Computed values

Ti3C2 MXene [P63/mmc] was studied in r²SCAN, where its cell volume per atom equals 12.3 Å³/atom.
Within r²SCAN, Ca₃Hg [Pnma, orthorhombic] is found to have a cell volume per atom of 35.1 Å³/atom.
AlOF (aluminum fluoride oxide) [Pnma, orthorhombic] was studied in r²SCAN, where its cell volume per atom equals 10.1 Å³/atom.
Within r²SCAN, BaMg₅Sn₂ [Immm, orthorhombic] is found to have a cell volume per atom of 27.3 Å³/atom.
Within r²SCAN, O₆Sc₃Y [Ia3̄, cubic] is found to have a cell volume per atom of 12.6 Å³/atom.
BaN₂Zr [P4/nmm, tetragonal] was studied in r2SCAN+rVV10, where its cell volume per atom equals 18.1 Å³/atom.
Within r2SCAN+rVV10, ZnH₈C₆O₄ [P1̄, triclinic] is found to have a cell volume per atom of 9.1 Å³/atom. In experiments on it, the volume is 9.64 Å³/atom (120 K, diffraction).
As₂CuTh [P4/nmm, tetragonal] was studied in r²SCAN, where its cell volume per atom equals 20.2 Å³/atom.